First-principles data

With DD-r2SCANH, we obtain for CB4Cl6O in R3m (at 1 GPa) a computed smallest direct gap of 7.290 eV. Calculations on Cd7Cu in Fmmm with PBEsol yield a volume of 19.6 Å³/atom. With r2SCAN, we obtain for NaCaTiBiO6 in F-43m an energy of formation of -2.25 eV/atom. Calculations on RuVMo2N2 in Amm2 with MACE-MPA-0 (machine-learned potential) (remark: without LO-TO splitting) yield a top optical phonon of 535 cm-1. With PBEsol, we obtain for Zr2PtNiSi4 in Pm a volume of 15.5 Å³/atom. With PET-OMAD-S (machine-learned potential), we obtain for Ag3In4 in R-3m a bulk modulus of 61 GPa. When AlGa2N3 (alloy, P63mc) is measured, the band gap is 4.09 eV (film, photoluminescence peak). Calculations on AlGa2N3 in Cmc21 (-4.5% uniaxial strain along [001]) with HSE06@PBE yield a computed band gap of 4.01 eV. Calculations on NbSnS4 in Pmmn with r2SCAN (remark: doubtful: it includes the strain energy of another functional's geometry) yield an energy of formation of -0.58 eV/atom. With PBE0, we obtain for ordered Hf0.25Ti0.75O2 in Cm (+2% biaxial strain in the (100) plane, other dimensions held) a computed band gap of 4.46 eV. Calculations on PuCo2 in Fd-3m with rev-vdW-DF2 (remark: doubtful: it includes the strain energy of another functional's geometry) yield an energy of formation of -0.03 eV/atom. When unstrained HfS2 (1T, P-3m1) is measured, a = 3.63 Å. When unstrained HfS2 (hexagonal, P-3m1) is measured, the density is 6 g/cm³. With HSE06+D3, we obtain for 1T-HfS2 in P-3m1 (+2% uniaxial strain along [0001]) a lattice constant a of 3.615 Å, a lattice constant c of 6.143 Å, a density of 5.796 g/cm³, a mean distance to the nearest neighbour of 2.533 Å, a shortest distance from S to its first shell of neighbours of 2.533 Å and a longest distance from S to its first shell of neighbours of 2.533 Å. Calculations on Ti12HfIn3 in Imm2 (at 6 GPa) with PET-MAD-S 1.6 (machine-learned potential) yield a volume of 17.3 Å³/atom. Calculations on hexachlorobenzene (C6Cl6) with r2SCAN (remark: doubtful) yield a hole mass (harmonic mean over directions) of 2.429 m_e. With PBEsol, we obtain for Mg2ScPd9 in R-3m (at 8 GPa) a volume of 15.8 Å³/atom. Calculations on Mn2S3 in R-3c with MACE-MPA-0 (machine-learned potential) yield a volume of 16.3 Å³/atom. Calculations on ordered Hf0.5Zr0.5Zn6In in I4/mmm with rMS-RPBEl yield a volume of 16.8 Å³/atom.